Calculated properties

KMnS2 (C2/c), (001) surface, 9.7 Å film | DFT-PBE | total magnetic moment per atom: 0.62 μB per atom
SnGe2C3 (0 1 0) surface (Imm2, #44), hydrogen-terminated film, 5.0 Å thick | MACE-MPA-0 (machine-learned potential) | surface energy referenced to the bulk and molecular H2: -0.597 J/m²
InGa3AlAs5 (Imm2, #44) | PET-MAD-S 1.6 (machine-learned potential) | Voigt–Reuss–Hill shear modulus: 36.86 GPa | Young's modulus (Voigt–Reuss–Hill average): 92.52 GPa | Poisson's ratio (Voigt–Reuss–Hill average): 0.255 | calculated Vickers hardness (empirical relation): 5.566 GPa | vL (polycrystal): 4.717 km s⁻¹ | polycrystalline transverse sound velocity: 2.705 km s⁻¹
In2AlGaO6 (Pm, #6) | PBE+D3(BJ) (remark: doubtful: it includes the strain energy of another functional's geometry) | alloy formation enthalpy from the R3m parent compounds InAlO3 and InGaO3: 0.288 meV per atom
MoSSe (P-6m2) | HSE06@PBE | calculated largest spacing between adjacent energy levels near the Fermi level: 1.155 eV | calculated energy separation between the highest filled and lowest empty states: 1.155 eV; vs observed: MoSSe (P3m1): optical gap = 1.78 eV (film, 1 layer, 0 K, photoluminescence of the neutral exciton)
Cd3Zn2S5 (Cm, #8), neutral zinc monovacancy (site 2 of 2), 30-atom supercell, elemental reference states | WC (remark: doubtful: it includes the strain energy of another functional's geometry) | formation energy: 4.18 eV
orthorhombic germanium monosulfide (Pnma, #62), nanosheet, 2-layer stack | rVV10 | ionization potential: 5.13 eV; vs observed: GeS (orthorhombic layered, Pnma): ionisation energy = 5.74 eV (XPS)
TaMoCo6 (P-6m2, #187), nickel substitutional on cobalt (site 2 of 2), site fraction 1/18 | PW91 | DOS near EF (about ±0.4 eV): 0.947 states/eV per atom | DOS spin polarization near EF: -0.20 % | M_tot per cell: 0.218 μB | largest local magnetic moment (spin contribution): 0.019 μB
Si2CGe (1 0 0) surface (Pmn21, #31), 10.1 Å thick layer | DFT-PBEsol | ionization potential: 4.85 eV
Ge2Si (P3m1, #156), indium substitutional on germanium (site 6 of 8), 12.5% In-doped | SCAN (remark: doubtful) | M_tot per cell: 0.144 μB | largest local magnetic moment (spin contribution): 0.041 μB
CaPd2As2 (I4/mmm, #139) | DFT-r2SCAN | DOS near EF (about ±0.2 eV): 0.351 states/eV per atom
Cd2Ta2O7 (Fd-3m), neutral O vacancy (4-fold site), 44-atom cell | DFT-PBEsol | average outward movement of the atoms coordinating the defect site: -0.011 Å | largest displacement magnitude among host-lattice atoms: 0.022 Å